formula  space group  system  method  remark  result  measured
cubic Sr6SnPbNF  F-43m  -  DFT-HSE06  -  calculated bandgap 0.34 eV  -
monoclinic Zn4S2SeTe  Cm  -  DFT-r2SCAN  without LO-TO splitting  maximum zone-center phonon frequency (no LO-TO splitting) 294 cm-1  -
rhombohedral BaTiO3  R3m  uniaxially strained by +1.5% along [11-20]  DFT-PBEsol  without LO-TO splitting  maximum zone-center phonon frequency (no LO-TO splitting) 515 cm-1  unstrained BaTiO3 (R3m): highest zone-centre phonon 522 cm⁻¹ (single crystal, Raman scattering)
monoclinic PtAu2  C2/m  uniaxially strained by -1.2% along [100]  DFT-r2SCAN  -  density of states within about 0.2 eV of the Fermi energy 0.489 states/eV per atom; applied uniaxial stress (σ > 0 for tension) -0.469 GPa  -
trigonal CsYCdI6  P312  -  DFT-PBEsol  doubtful  hole effective mass (harmonic mean over directions) 1.512 mₑ  -
tetragonal Rb2AuH5  I4mm  (001)-plane biaxial strain: +3.6%, cell clamped out of plane  PET-MAD-S 1.6+D3(BJ) (machine-learned potential)  without LO-TO splitting  maximum zone-center phonon frequency (no LO-TO splitting) 2106 cm-1  -
monoclinic Rb2BiSbO4  C2  uniaxially strained by -3% along [100]  DFT-PBEsol  -  E(ε) − E(0) 2.086 meV/atom; applied uniaxial stress (σ > 0 for tension) -1.066 GPa  -
CsCl-type CoSi  Pm-3m  -  HSE12s  without LO-TO splitting  maximum zone-center phonon frequency (no LO-TO splitting) 275 cm-1  CoSi (P213): highest zone-centre phonon 420 cm⁻¹ (single crystal, infrared reflectivity)
rhombohedral Mg2Hg2ZnS5  R3m  -  DFT-PBEsol  -  compression modulus 61 GPa  -
rhombohedral AlBAsSb  R3m  -  DFT-r2SCAN  doubtful: the cell's symmetry or starting geometry may have kept it from a lower structure  volume per atom 21.3 Å^3/atom  -
orthorhombic CsAg2Cl3  Immm  -  DFT-HSE06  -  formation energy from the elements -1.13 eV atom⁻¹  -
orthorhombic Au4AgSn3  Pmm2  uniaxially strained by -1% along [001]  DFT-HSE06  -  volume per atom 22.2 Å^3/atom  -
Ag2InGaTeSe3  P1  -  HISS  -  vL (polycrystal) 3.630 km s⁻¹; vt (polycrystal) 1.772 km s⁻¹; elastic-constant Debye temperature TD 196.0 K  -
monoclinic YSc3Al4Si4  Cm  -  DFT-PBEsol  -  density of states within about 0.4 eV of the Fermi energy 0.340 states/eV per atom; G_VRH 65.82 GPa; aggregate Young's modulus Y (VRH) 162.0 GPa; Hill-averaged Poisson ratio 0.231; vL (polycrystal) 7.319 km s⁻¹; vt (polycrystal) 4.331 km s⁻¹  -
SnGe6Si  I-4  +3% biaxial strain in the (001) plane, other dimensions held  SevenNet-0 (machine-learned potential)  -  E(ε) − E(0) 12.82 meV/atom; mean biaxial stress (tension positive) 2.632 GPa  -
orthorhombic Y2Mn3FeAl4C2  Fmmm  -  DFT (LDA)  -  density of states within about 0.4 eV of the Fermi energy 0.659 states/eV per atom; spin polarization near EF -7.61 %; largest on-site spin moment 0.983 μ_B  -
trigonal ZrNbMo  P3m1  -  DFT-HSE06  -  calculated bandgap 0.00 eV  -
orthorhombic YSeO  Cmce  -  SevenNet-l3i5 (machine-learned potential)  without LO-TO splitting  maximum zone-center phonon frequency (no LO-TO splitting) 476 cm-1  -
monoclinic InAl4GaN6  Cm  -  r2SCAN+D3(BJ)  -  average ε∞ 4.787; directionally averaged long-wavelength refractive index 2.188  -
monoclinic InGa2Te2Se  Cm  -  HSE06+D3(BJ)  -  calculated bandgap 1.58 eV  -
CoNiGeSi3  R3m  +1.6% uniaxial strain along [0001]  vdW-DF-C09  -  density of states within about 0.2 eV of the Fermi energy 0.195 states/eV per atom; E(ε) − E(0) 2.024 meV/atom; applied uniaxial stress (σ > 0 for tension) 2.802 GPa  -
cubic ZrAgIn  F-43m  -  SCAN  doubtful: the gap is so narrow that the bands may be inverted  hole effective mass (harmonic mean over directions) 0.737 mₑ  -
tetragonal LaRu2Cu2C  P4/mmm  -  DFT-PBEsol  -  compression modulus 175 GPa  -
Au2NiGa  P4/mmm  -  PET-OMat-S (machine-learned potential)  without LO-TO splitting  maximum zone-center phonon frequency (no LO-TO splitting) 182 cm-1  -
rhombohedral ordered Mg0.5Cd0.5Te  R3m  uniaxially strained by -2% along [0001]  PET-OMAD-S (machine-learned potential)  -  E(ε) − E(0) 1.738 meV/atom; applied uniaxial stress (σ > 0 for tension) -0.831 GPa  -
zinc-blende ZnSe  F-43m  +3% uniaxial strain along [111]  DFT-PBEsol  doubtful: two programs disagree under PBEsol  lattice contribution to the thermal conductivity normal to the c axis at room temperature 16.39 W m⁻¹ K⁻¹  unstrained ZnSe (F-43m): thermal conductivity 18 W/(m K) (polycrystal, CVD)
trigonal K6O2Te  P-31m  same cell size and shape as K6O2Se  DFT-r2SCAN  without LO-TO splitting  maximum zone-center phonon frequency (no LO-TO splitting) 328 cm-1  -
MgCd2ZnTe4  R3m  -  DFT-r2SCAN  -  a-axis lattice constant 4.537 angstrom; unit-cell edge length c 44.65 angstrom; mass per unit volume 5.163 g/cc; average nearest-neighbor distance 2.753 angstrom  -
cubic Cr2Co  Fd-3m  under biaxial strain of -0.5% in the (111) plane  DFT-PBEsol  -  E(ε) − E(0) 0.723 meV/atom; mean biaxial stress (tension positive) -2.088 GPa  -
rhombohedral ZrNbC2  R3m  -  DFT-r2SCAN  -  formation energy from the elements -0.62 eV atom⁻¹  -
cubic Zr4AlN3  Pm-3m  -  DFT (LDA)  -  calculated bandgap 0.00 eV  -
NbSi2C3  Imm2  -  DFT-r2SCAN  without LO-TO splitting  maximum zone-center phonon frequency (no LO-TO splitting) 788 cm-1  -